Simulation summary

CuAlCr2Te6 [R3] | DFT (LDA) | total magnetic moment per atom 0.52 Bohr magnetons per atom
ordered W$_{0.5}$Mo$_{0.5}$N [Cc], biaxially strained by +1.5% in the (010) plane | DFT-PBE | D(E) averaged from about 0.4 eV below to about 0.4 eV above E$_F$ 0.363 states/eV per atom
ordered Cd$_{0.75}$Zn$_{0.25}$Se [P$\bar{4}$3m] | DFT-r2SCAN | Poisson's ratio (Hill) 0.352 | polycrystalline longitudinal sound velocity 3.790 km s⁻¹ | v$_t$ (polycrystal) 1.810 km s⁻¹ | Θ$_D$ (elastic) 201.8 K
BiSbIBr$_5$, two-dimensional structure, +0.75% equibiaxial in-plane strain | HSE06@PBE | calculated band-gap energy 3.16 eV
In2Au2O3Se3 [C2] | DFT-PBE (remark: doubtful: the gap is so narrow that the bands may be crossed or inverted) | calculated band-gap energy 0.14 eV
ordered Sn$_{0.0625}$Ge$_{0.0625}$Si$_{0.875}$ [P$\bar{4}$2m], biaxially strained by +1.6% in the (001) plane | DFT-PBE | lattice parameter a 5.643 angstrom | c 10.97 angstrom | mass density 2.778 g/cm^3 | average distance from each atom to its closest neighbor 2.407 angstrom | shortest Si–X distance (X in the first shell) 2.385 angstrom | longest Si bond length in the first coordination shell 2.564 angstrom
Ta$_6$MnCoC$_8$ [C2/m], biaxially strained by -1% in the (100) plane | MACE-MPA-0 (machine-learned potential) | energy difference ΔE with respect to the unstrained lattice 2.948 meV/atom | mean biaxial stress (tension positive) -4.651 GPa
monoclinic GaInO3 [C2/m] | DFT-PBEsol | conduction-band effective mass 0.19 m_0
MnCoNi$_6$ [P4/mmm] | PW91 (remark: doubtful: it includes the strain energy of another functional's geometry) | heat of formation -0.05 eV/atom
AgCuAs2S2 [Pmn21] | TPSS | D(E) averaged from about 0.4 eV below to about 0.4 eV above E$_F$ 0.089 states/eV per atom
Pb$_2$HfSnO$_6$ [P4/mmm] | DFT-PBEsol (remark: doubtful) | hole effective mass (harmonic mean over directions) 1.636 m_0
CaZrPd$_4$Bi$_2$ [R$\bar{3}$m] | DFT-PBE | D(E) averaged from about 0.2 eV below to about 0.2 eV above E$_F$ 0.251 states/eV per atom
TiSi [Cmmm] | DFT (LDA) | lattice parameter a 3.587 angstrom | b-axis length 4.087 angstrom | c 3.766 angstrom | mass density 4.569 g/cm^3 | average distance from each atom to its closest neighbor 2.600 angstrom | shortest Si–X distance (X in the first shell) 2.600 angstrom [expt.: TiSi (FeB type, Pnma): density = 4.34 g/cm³]
Ga$_2$BAsSb$_2$ [I$\bar{4}$m2] | DFT-PBE (remark: doubtful: the k-mesh, or the interpolation on it, may be too coarse) | D(E) averaged from about 0.2 eV below to about 0.2 eV above E$_F$ 0.336 states/eV per atom
HfSiC$_2$ [P6$_3$mc] | PET-MAD-S 1.6+D3(BJ) (machine-learned potential) | lowest ω$_{opt}$(Γ) (< 0 if imaginary) 63.03 cm-1
Hf$_2$ZrTi$_2$N$_5$ [I4/mmm], biaxially strained by +0.75% in the (001) plane | DFT-PBEsol | cell volume per atom 10.9 A^3/atom
InGa$_2$TiSb$_4$ [Pmm2] | PET-OMat-S (machine-learned potential) (remark: without LO-TO splitting) | highest Γ-point phonon frequency 236 cm-1
CaSc$_2$ZrO$_6$ [R32] | vdW-DF-cx | calculated band-gap energy 3.14 eV
TiMoN$_2$ [C2/m] | PET-MAD-S 1.6 (machine-learned potential) | cell volume per atom 9.9 A^3/atom
RhTe$_2$ [Pnnm], uniaxial strain ∥ [010]: +1% | DFT-PBEsol | cell volume per atom 23.5 A^3/atom [expt.: unstrained RhTe2 (Pa-3): volume = 22.27 Å³/atom (diffraction)]
Zn3CdSnSiO8 [R3m] | DFT-PBEsol (remark: without LO-TO splitting) | highest Γ-point phonon frequency 747 cm-1
Ba$_4$VO$_6$ [R$\bar{3}$c] | DFT-r2SCAN | largest local magnetic moment (spin contribution) 0.960 Bohr magnetons
ZrCrN2 [P4/mmm] | DFT-r2SCAN | D(E) averaged from about 0.2 eV below to about 0.2 eV above E$_F$ 0.326 states/eV per atom | ⟨v$_F$⟩ 5.914 10⁵ m/s | degree of spin polarisation around E$_F$ 41.37 % | largest local magnetic moment (spin contribution) 3.137 Bohr magnetons
2H ε-GaSe | PBE+D3(BJ) | lowest ω$_{opt}$(Γ) (< 0 if imaginary) 20.43 cm-1
GeSi3O8 [Cmmm], +0.8% biaxial strain in the (001) plane | DFT-PBEsol (remark: without LO-TO splitting) | highest Γ-point phonon frequency 884 cm-1
ordered NbS$_{1.5}$Se$_{0.5}$ [P3m1] | PBE+D3(BJ) | D(E) averaged from about 0.2 eV below to about 0.2 eV above E$_F$ 0.881 states/eV per atom
Mg$_2$SiO$_4$ [P$\bar{3}$m1] | DFT (LDA) | cell volume per atom 10.1 A^3/atom [expt.: Mg2SiO4 (Pnma): volume = 10.37 Å³/atom (diffraction)]
ilmenite TiFeO3 [R-3], +2.4% biaxial strain in the (0001) plane | MACE-MPA-0 (machine-learned potential) | energy difference ΔE with respect to the unstrained lattice 11.12 meV/atom | mean biaxial stress (tension positive) 6.580 GPa
LuTiAl2O6 [P4/mmm], at 6 GPa | DFT (LDA) | D(E) averaged from about 0.2 eV below to about 0.2 eV above E$_F$ 0.324 states/eV per atom | degree of spin polarisation around E$_F$ 95.07 % | largest local magnetic moment (spin contribution) 0.940 Bohr magnetons
Sr4Ti3O10 [I4/mmm] | SevenNet-0 (machine-learned potential) | heat of formation -3.15 eV/atom
LaYIn$_2$O$_6$ [P4/mmm], at a pressure of 1.5 GPa | PET-OMat-S (machine-learned potential) | cell volume per atom 14.1 A^3/atom
Sr2TiNbO6 [P4/mmm], -2% biaxial strain in the (001) plane | DFT-PBE | D(E) averaged from about 0.2 eV below to about 0.2 eV above E$_F$ 0.196 states/eV per atom | energy difference ΔE with respect to the unstrained lattice 13.04 meV/atom | mean biaxial stress (tension positive) -8.306 GPa